Calculated properties

* Cd5S2Se2Te (space group Cm), (010) surface, 8.6 Å film: PBEsol ionization potential 5.72 eV
* L21 TiFe2Ga: PET-OMat-S (machine-learned potential) volume 12.4 Å³ per atom [expt.: volume = 12.54 Å³/atom (diffraction)]
* AlB2-type ZrB2 (space group P6/mmm), Co substituting for Zr, 1 in 8: r2SCAN+rVV10 density of states within about 0.4 eV of the Fermi level 0.168 states/eV per atom, spin polarisation near the Fermi level -17.93 %, net spin moment of the cell 2.735 μB, largest spin moment on one atom 2.138 μB
* SiGe (space group P-6m2), neutral Ge vacancy (site 2 of 3), 36-atom cell: r2SCAN (remark: doubtful: the moment doesn't fit the electron count, so bands are partly filled on this k-mesh) net spin moment of the cell 0.761 μB, largest spin moment on one atom 0.177 μB
* Ba2MgBi2 (space group Ibam, #72): PBEsol elastic Debye temperature 149.3 K
* LaScAu4In2 (space group R-3m), Cd substituting for Au (14-fold site), 1 in 16: r2SCAN lattice constant a 4.829 Å, lattice constant c 25.60 Å, mean distance from the doped site to its 14 nearest neighbours 3.157 Å, change in volume per atom 0.547 %
* K4BiSb3S4Se4 (space group Cm): PBEsol computed band gap 0.80 eV
* C15 YbCo2, titanium atom occupying an ytterbium lattice site, 25% Ti-doped: r2SCAN (remark: doubtful; 4f moments left out) density of states within about 0.4 eV of the Fermi level 0.722 states/eV per atom, spin polarisation near the Fermi level -59.56 %, net spin moment of the cell 9.594 μB, largest spin moment on one atom 1.610 μB
* SrRh2Ga2 (space group Fddd), (010) surface, 10.5 Å film: GAM work function 3.77 eV
* CoNi2, thin film exposing the (0001) face, roughly 12 Å in thickness, corresponding to a {111} face of the cubic parent: PBEsol+DMFT computed band gap 0.00 eV
* Au6Ag5In (space group Immm, #71), (0 0 1)-oriented surface, 6.1 Å thick film: PBEsol surface energy 1.20 J/m²
* Sn2Mo2S5Se3 (space group Cm, #8), free-standing 2D crystal, number of layers: 2: rVV10 cleavage energy 0.45 J/m²
* Hf2TaNbO8 (space group Cmm2, #35): HSE12 density of states within about 0.4 eV of the Fermi level 0.286 states/eV per atom
* NbVFe2 (space group P4/mmm), (110) surface, 3.9 Å film: LDA (remark: doubtful) work function 4.09 eV
* tetragonal VIr, gold atom occupying a vanadium lattice site, substituted fraction x = 1/16: PBEsol density of states within about 0.4 eV of the Fermi level 1.042 states/eV per atom
* In3Ga2P2As3 (space group Imm2), Ge substituting for Ga (next to 4 As), 1 in 6: r2SCAN lattice constant a 4.142 Å, lattice constant b 4.152 Å, lattice constant c 29.43 Å, mean distance from the doped site to its 4 nearest neighbours 2.534 Å, change in volume per atom 1.078 %
* Sc2InN (space group Cmcm, #63): r2SCAN+D3(BJ)-ATM formation energy -1.34 eV per atom
* Ga2Te5 (digallium pentatelluride) (space group Cmc21, #36): HSE06+D3 computed smallest direct gap 1.465 eV [expt.: Ga2Te5 (I4/m): smallest direct gap = 1.36 eV (film, optical absorption corrected for scattering)]
* Ru2CoAl2 (space group I4/mmm, #139), (0 0 1)-oriented surface, 14.0 Å thick film: HSE06 net magnetic moment 0.60 μB per atom
* Ca5Pd4Ag (space group P4/mmm, #123), (1 1 0)-oriented surface, 5.0 Å thick film: HSE12s (remark: doubtful: it includes the strain energy of another functional's geometry) surface energy 0.63 J/m²
* CaZnGe (space group P-62m, #189), (10-10)-oriented surface, 6.0 Å thick film: PBEsol surface energy 1.19 J/m²
* YZrZn2 (space group P4/mmm, #123), (1 1 0)-oriented surface, 9.6 Å thick film: MS-PBEl (remark: doubtful: it includes the strain energy of another functional's geometry) surface energy 1.24 J/m²
* SnSi3C (space group Cm, #8), neutral silicon vacancy (site 4 of 6), vs. pure elements, 30 atoms/cell: HSE06 (remark: doubtful: it includes the strain energy of another functional's geometry) formation energy -0.87 eV
* Sn2SbSe4 (space group Fdd2, #43), (1 0 0)-oriented surface, 6.9 Å thick film: HSE06 computed band gap 0.00 eV